[r2SCAN meta-GGA] ZnBaAsF in No. 129: bulk modulus = 55 GPa; vs observed: bulk modulus 56 GPa (powder, synchrotron XRD in a diamond anvil cell to 17.5 GPa)
[r2SCAN+rVV10] VNi3(001) on barium tungstate (001) (remark: this method failed a lab check: work of separation): work of separation = 1.63 J/m²
[r2SCAN+rVV10] tin sesquisulfide (001) on barium metasilicate (001): work of separation = 0.408 J/m², shortest distance across = 2.13 Å, interface dipole = 1.50 eV
[r2SCAN+rVV10] lanthanum yttrium oxide (001) on cubic cadmium selenide (110): work of separation = 1.13 J/m², shortest distance across = 2.15 Å, interface dipole = -1.29 eV
[r2SCAN+rVV10] cubic germanium telluride (100) on aluminum phosphide (100), lattice match 2: work of separation = 0.937 J/m², shortest distance across = 2.32 Å, interface dipole = -0.530 eV
[r2SCAN+rVV10] nickel monoaluminide (110) contact to 1L WSSe (S side down): unrelaxed work of separation = 0.686 J/m², spacing = 2.42 Å, work function of the contact = 4.87 eV, change of vacuum level on adding the sheet = -0.917 eV
[r2SCAN+rVV10] niobium diboride (10-11) on copper(110), lattice match 4: work of separation = 2.83 J/m², shortest distance across = 2.03 Å, contact potential = -0.132 eV
[a dielectric-dependent hybrid + SOC] junction between β-Ga2O3 and β-AlGaO3 (substrate: β-AlIn0.25Ga0.75O3(−201)): electron barrier from the first layer into the second = 0.855 eV, theoretical first layer's gap = 5.10 eV, theoretical second layer's gap = 6.12 eV